Calculated properties

Calculations on polar orthorhombic (Pca21) ZrO2 with Ti on 6.25% of the cation sites ((111) film at 0% biaxial strain, one quasi-random Zr30Ti2O64 cell) with DFT (r2SCAN) (remark: not checked against measurements) yield a cell parameter a of 5.291 angstrom, a b-axis lattice constant of 5.048 angstrom and a c-axis lattice parameter of 5.079 angstrom.

With DFT-LDA, we obtain for h-ZnO (layers fixed flat) with 50% Mg on the cation sublattice in fully substituted c-axis columns (Zn<sub>24</sub>Mg<sub>24</sub>O<sub>48</sub> periodic cell, no epitaxial constraint, relaxed lattice) (remark: not checked against measurements) a cell parameter a of 3.427 angstrom and a c-axis lattice parameter of 4.233 angstrom.

With r2SCAN+rVV10, we obtain for rutile TiO2 with 1 Ge for Ti in 8 formula units ((101) film clamped to the lattice of RuO2, space group P-1, the ideal rutile cell's axes) (remark: not checked against measurements) a lattice parameter along the a axis of 4.597 angstrom, a b-axis length of 4.466 angstrom, a c-axis lattice constant of 2.953 angstrom, a V<sub>cell</sub>/Z of 30.31 Å³ and a maximum deviation from 90° of the angles between lattice vectors of 0.5 deg.

With DFT (r2SCAN), we obtain for layered hexagonal phase of Ga<sub>0.75</sub>Sc<sub>0.25</sub>N with an aluminum cation fraction of 33.3%, constrained to stay flat (unstressed, disorder represented by a single Ga<sub>20</sub>Al<sub>16</sub>Sc<sub>12</sub>N<sub>48</sub> quasirandom cell) a cell parameter a of 3.410 angstrom and a c-axis lattice parameter of 4.433 angstrom.

With r2SCAN+rVV10, we obtain for rutile TiO2 with 1 Be for Ti and 1 W for Ti in 8 formula units (lowest arrangement found, stress-free, space group P1, the ideal rutile cell's axes a ≤ b) (remark: not checked against measurements; the rutile cell is partly reconstructed) a lattice parameter along the a axis of 4.593 angstrom, a b-axis length of 4.677 angstrom, a c-axis lattice constant of 2.928 angstrom, a V<sub>cell</sub>/Z of 31.45 Å³ and a maximum deviation from 90° of the angles between lattice vectors of 0.7 deg.

With DFT-LDA, we obtain for zinc blende GaN with Mg on 12.5% of the cation sites and compensating vacancies on 4.17% of the N sites (stress-free, one quasi-random Ga42Mg6N46 cell) (remark: not checked against measurements) a cell parameter a of 4.500 angstrom.

With DFT-LDA, we obtain for the polar Pca2₁ phase of HfO<sub>2</sub> with 3.12 cat.% Ca and compensating vacancies on 1.56% of O sites ((111) film, in-plane biaxial strain -1%, a single quasi-random Hf<sub>31</sub>CaO<sub>63</sub> configuration) (remark: not checked against measurements) a cell parameter a of 5.163 angstrom, a b-axis lattice constant of 4.966 angstrom and a c-axis lattice parameter of 5.001 angstrom.

Calculations on a (110) superlattice of rock-salt MgO and CaO (3 and 1 cation planes in turn, stress-free, space group Pmmm, pseudocubic axes a ≤ b) with r2SCAN+rVV10 (remark: not checked against measurements) yield a lattice parameter along the a axis of 4.343 angstrom, a b-axis length of 4.343 angstrom, a c-axis lattice constant of 4.407 angstrom, a V<sub>cell</sub>/Z of 20.78 Å³ and a maximum deviation from 90° of the angles between lattice vectors of 0.6 deg.

With r2SCAN+rVV10, we obtain for rutile TiO<sub>2</sub> with 1 Ti replaced by Zr in a supercell of 16 formula units (stress-free, space group Fmmm, the ideal rutile cell's axes a ≤ b) (remark: not checked against measurements; its symmetry isn't settled) a lattice parameter along the a axis of 4.600 angstrom, a b-axis length of 4.600 angstrom, a c-axis lattice constant of 2.972 angstrom, a V<sub>cell</sub>/Z of 31.44 Å³ and a maximum deviation from 90° of the angles between lattice vectors of 0.1 deg.

With DFT (PBEsol), we obtain for w-GaN:Gd with Gd at 16.7% of cation sites ((0001) film, in-plane biaxial strain +1%, a single quasi-random Ga<sub>40</sub>Gd<sub>8</sub>N<sub>48</sub> configuration) (remark: not checked against measurements) a cell parameter a of 3.326 angstrom and a c-axis lattice parameter of 5.229 angstrom.

With DFT-LDA, we obtain for orthorhombic Pca2₁ ZrO<sub>2</sub> (film orientation (101), biaxial strain ε = -1%) (remark: not checked against measurements) a cell parameter a of 5.213 angstrom, a b-axis lattice constant of 4.966 angstrom and a c-axis lattice parameter of 5.026 angstrom.

With DFT-LDA, we obtain for LaAlO<sub>3</sub> in its perovskite form (biaxially strained (110) film, ε = 0%, space group C2/c, pseudo-cubic frame with a ≤ b) (remark: not checked against measurements; its symmetry isn't settled) a lattice parameter along the a axis of 3.746 angstrom, a b-axis length of 3.746 angstrom, a c-axis lattice constant of 3.748 angstrom, a V<sub>cell</sub>/Z of 52.60 Å³, an average M–X–M angle between connected octahedra of 169.5 deg and a maximum deviation from 90° of the angles between lattice vectors of 0.2 deg.

Calculations on Zr-doped wurtzite Zn<sub>0.67</sub>Mg<sub>0.33</sub>O with Zr on 2.08% of cation sites and charge-compensating vacancies on 2.08% of cation sites (unstressed, disorder represented by a single Zn<sub>30</sub>Mg<sub>16</sub>ZrO<sub>48</sub> quasirandom cell) with r2SCAN+rVV10 (remark: not checked against measurements) yield a cell parameter a of 3.267 angstrom and a c-axis lattice parameter of 5.078 angstrom.

Calculations on ullmannite-type PdSbTe with DFT (r2SCAN) yield a unit-cell edge length a of 6.611 angstrom. Experimentally, it has a = 6.533 Å.

With r2SCAN+rVV10, we obtain for wurtzite AlN with Sc on 27.1% of the cation sites ((0001) film at +1% biaxial strain, one quasi-random Al35Sc13N48 cell) (remark: not checked against measurements) a cell parameter a of 3.261 angstrom and a c-axis lattice parameter of 4.951 angstrom.

With DFT-LDA, we obtain for wurtzite GaN with B on 4.17% of the cation sites ((0001) film at +1% biaxial strain, one quasi-random Ga46B2N48 cell) (remark: not checked against measurements) a cell parameter a of 3.158 angstrom and a c-axis lattice parameter of 5.075 angstrom.